WMo3S4Se4 [P-6m2], neutral S-on-Se antisite (next to 3 Mo), 36-atom cell by HSE06+D3(BJ) -> theoretical widest gap near the Fermi level 1.163 eV, theoretical gap between filled and empty levels 1.163 eV
Ra2YOsO6 [I4/mmm], neutral Y-on-Os antisite, 40-atom cell by r²SCAN+rVV10 (remark: not the ground state) -> theoretical widest gap near the Fermi level 0.497 eV, theoretical gap between filled and empty levels 0.000 eV
Mg2SiO4 [P-3m1], Pt substituting for Mg (site 2 of 2), 25% Pt by HSE06 -> theoretical widest gap near the Fermi level 2.758 eV, theoretical gap between filled and empty levels 2.758 eV, net spin moment of the cell 2 μB, largest spin moment on one atom 1.353 μB; vs experimental value: undoped Mg2SiO4 (forsterite, Pnma): band gap 7.8 eV
trigonal Mg3Pb3P2TeO14 [P321], arsenic at the phosphorus position, sublattice concentration 1/4 by ωB97X -> theoretical widest gap near the Fermi level 9.538 eV, theoretical gap between filled and empty levels 9.538 eV; vs experimental value: undoped Mg3Pb3P2TeO14 (trigonal, P321): band gap 4.96 eV
cubic LiCa2TcH6 [Fm-3m] by TPSSh -> theoretical widest gap near the Fermi level 3.034 eV, theoretical gap between filled and empty levels 3.034 eV
CdI2-type silicon disulfide [P-3m1], rhodium at the silicon position, sublattice concentration 1/9 by vdW-DF3-opt2 -> theoretical widest gap near the Fermi level 1.284 eV, theoretical gap between filled and empty levels 0.000 eV
BeZnSe2 [Cm], neutral Se interstitial, 32-atom cell by HSE12 -> theoretical widest gap near the Fermi level 3.349 eV, theoretical gap between filled and empty levels 3.349 eV
trigonal InSiTe3 [P-31m] by HSE06+D3(BJ) -> theoretical widest gap near the Fermi level 1.109 eV, theoretical gap between filled and empty levels 1.109 eV
orthorhombic Rb4Au2SbBi [Amm2], cadmium at the gold position, sublattice concentration 1/8 by RS-DDH (remark: doubtful: the k-mesh, or the interpolation on it, may be too coarse) -> theoretical widest gap near the Fermi level 0.901 eV
cubic nickel orthosilicate [Fd-3m], zirconium at the nickel position, sublattice concentration 1/16 by PBEsol -> theoretical widest gap near the Fermi level 0.629 eV, theoretical gap between filled and empty levels 0.000 eV
monoclinic Mg2Cd3ZnSe6 [Cm] by HSE06 -> theoretical widest gap near the Fermi level 2.226 eV, theoretical gap between filled and empty levels 2.226 eV
Ga4AlAsSb4 [Imm2] by HSE06 -> theoretical widest gap near the Fermi level 0.906 eV, theoretical gap between filled and empty levels 0.906 eV
trigonal CsRbTeF6 [P3], neutral fluorine self-interstitial, 27-atom host supercell by DD-RSH-CAM (remark: doubtful) -> theoretical widest gap near the Fermi level 4.603 eV
monoclinic ordered In0.5Al0.5P [Cm], germanium at the phosphorus position (site 1 of 6), sublattice concentration 1/18 by LDA -> theoretical widest gap near the Fermi level 0.981 eV, theoretical gap between filled and empty levels 0.000 eV; vs experimental value: In0.5Al0.5P (alloy, F-43m): smallest direct gap 2.61 eV (film, 6e+17 carriers per cm³, p-type cladding layer in laser structure, photoreflectance)
trigonal Ge2Si [P-3m1], arsenic at the silicon position (next to 3 Ge and 1 Si), sublattice concentration 1/12 by r2SCAN -> theoretical widest gap near the Fermi level 0.347 eV, theoretical gap between filled and empty levels 0.000 eV
orthorhombic calcium silicon nitride [Pna21], germanium at the nitrogen position (site 2 of 2), sublattice concentration 1/16 by LDA -> theoretical widest gap near the Fermi level 1.421 eV, theoretical gap between filled and empty levels 0.251 eV; vs experimental value: undoped CaSiN2 (Pbca): optical gap 4.5 eV (at an unstated temperature, by diffuse reflectance)
orthorhombic GaB4P5 [Imm2] by LDA -> theoretical widest gap near the Fermi level 0.284 eV, theoretical gap between filled and empty levels 0.284 eV
Cs3As2Cl9 [P-3m1] by r2SCAN -> theoretical widest gap near the Fermi level 2.776 eV, theoretical gap between filled and empty levels 2.776 eV
8H-silicon carbide by PBEsol -> theoretical widest gap near the Fermi level 1.656 eV, theoretical gap between filled and empty levels 1.656 eV; vs experimental value: band gap 2.8 eV (8-layer polytype, optical)
MgPbS2 [R-3m], Ga substituting for Pb, 1 in 16 by HSE06 -> theoretical widest gap near the Fermi level 1.171 eV, theoretical gap between filled and empty levels 0.000 eV
Pb2VO2F5 [P-1], Sr substituting for Pb (site 1 of 2), 1 in 8 by HSE06 -> theoretical widest gap near the Fermi level 4.265 eV, theoretical gap between filled and empty levels 4.265 eV
sillimanite (Al2SiO5) [Pnma], Li substituting for Al (4-fold site), 1 in 8 by HSE06 -> theoretical widest gap near the Fermi level 4.506 eV, theoretical gap between filled and empty levels 1.867 eV, net spin moment of the cell 2 μB, largest spin moment on one atom 0.801 μB; vs experimental value: undoped Al2SiO5 (Pnma): band gap 9.1 eV (single crystal, XPS valence edge plus core-level electron energy loss onset)
Pb2SO4F2 [C2/c], Se substituting for F, 1 in 8 by PBEsol -> theoretical widest gap near the Fermi level 2.782 eV, theoretical gap between filled and empty levels 0.227 eV
LaHCl2 [R3m] by r²SCAN+D3(BJ) -> theoretical widest gap near the Fermi level 4.667 eV, theoretical gap between filled and empty levels 4.667 eV